{"compound": "tetragonal Rb₇Au₃O₂", "space_group": "I4/mmm", "method": "r2SCAN+rVV10", "calculated minimum direct energy gap [eV]": 0.42}
{"compound": "triclinic MoTe₃SeI", "space_group": "P1̄", "method": "rev-vdW-DF2", "calculated minimum direct energy gap [eV]": 0.91}
{"compound": "orthorhombic K₃Nb₃W₂O₁₅", "space_group": "Cmm2", "method": "DFT (r2SCAN)", "calculated minimum direct energy gap [eV]": 2.77}
{"compound": "CuTeSeCl", "space_group": "P21/c", "method": "hybrid DFT (HSE06)", "calculated minimum direct energy gap [eV]": 1.88}
{"compound": "tetragonal CeNCl", "space_group": "P4/nmm", "method": "hybrid DFT (HSE06)", "calculated minimum direct energy gap [eV]": 2.59}
{"compound": "PdPtSe2", "space_group": "Pmmm", "method": "hybrid DFT (HSE06)", "calculated minimum direct energy gap [eV]": 0.80}
{"compound": "tetragonal RbPb₄CuTe₅", "space_group": "I4̄", "method": "hybrid DFT (HSE06)", "calculated minimum direct energy gap [eV]": 1.67}
{"compound": "rhombohedral K₂TaSbO₆", "space_group": "R3", "method": "hybrid DFT (HSE06)", "calculated minimum direct energy gap [eV]": 4.43, "calculated electronic band gap E_g with SOC included [eV]": 4.42}
{"compound": "Rb3BP2", "space_group": "C2/c", "method": "hybrid DFT (HSE06)", "calculated minimum direct energy gap [eV]": 2.59}
{"compound": "K2Na(IO3)3", "space_group": "P3c1", "method": "DFT (r2SCAN)", "calculated minimum direct energy gap [eV]": 3.30}
{"compound": "monoclinic niobium oxide dichloride (NbOCl₂)", "space_group": "C2", "method": "hybrid DFT (HSE06)", "calculated minimum direct energy gap [eV]": 1.93}
{"compound": "rhombohedral boron nitride (BN)", "space_group": "R3m", "method": "hybrid DFT (HSE06)", "calculated minimum direct energy gap [eV]": 6.12, "density ρ [g cm⁻³]": 1.89, "measured": "BN (cubic, F-43m): density 3400 kg/m³, or 3.4 g/cm³; BN (hexagonal (h-BN), P63/mmc): smallest direct gap 6.4 eV (film, 300 K, photocurrent spectroscopy)"}
{"compound": "orthorhombic Na₂PtS₂", "space_group": "Cmc2₁", "method": "hybrid DFT (HSE06)", "calculated minimum direct energy gap [eV]": 2.82, "density ρ [g cm⁻³]": 5.02, "signed distance to the hull of all other phases (positive above) [meV atom⁻¹]": -41}
{"compound": "hexagonal AlTeBr₃Cl₄", "space_group": "P6₃mc", "method": "r2SCAN+D4", "calculated minimum direct energy gap [eV]": 2.77}
{"compound": "tetragonal TlSe", "space_group": "I4/mcm", "method": "hybrid DFT (HSE06)", "calculated minimum direct energy gap [eV]": 1.08, "measured": "smallest direct gap 0.99 eV (in the basal plane, polarised optical measurement)"}
{"compound": "hexagonal LaAcBr₆", "space_group": "P6̄", "method": "r2SCAN+rVV10", "calculated minimum direct energy gap [eV]": 3.66}
{"compound": "rhombohedral RbYO₂", "space_group": "R3̄m", "method": "hybrid DFT (HSE06)", "calculated minimum direct energy gap [eV]": 5.34}
{"compound": "tetragonal RbBrF", "space_group": "I4/mmm", "method": "hybrid DFT (HSE06)", "calculated minimum direct energy gap [eV]": 3.64}
{"compound": "hexagonal Li₂BaSrSb₂", "space_group": "P6₃/mmc", "method": "hybrid DFT (HSE06)", "calculated minimum direct energy gap [eV]": 1.37}
{"compound": "rhombohedral NbTcO₆", "space_group": "R3", "method": "vdW-DF-cx", "calculated minimum direct energy gap [eV]": 1.51}
{"compound": "orthorhombic rubidium tetrachlorogallate (RbGaCl₄)", "space_group": "Pnma", "method": "hybrid DFT (HSE06)", "calculated minimum direct energy gap [eV]": 6.06}
{"compound": "monoclinic SnBO₂F", "space_group": "C2", "method": "hybrid DFT (HSE06)", "calculated minimum direct energy gap [eV]": 4.21}
{"compound": "α-LiAlO2", "space_group": "R-3m", "method": "hybrid DFT (HSE06)", "calculated minimum direct energy gap [eV]": 8.54}
{"compound": "LiScMo2O8", "space_group": "P-3m1", "method": "hybrid DFT (HSE06)", "calculated minimum direct energy gap [eV]": 5.22}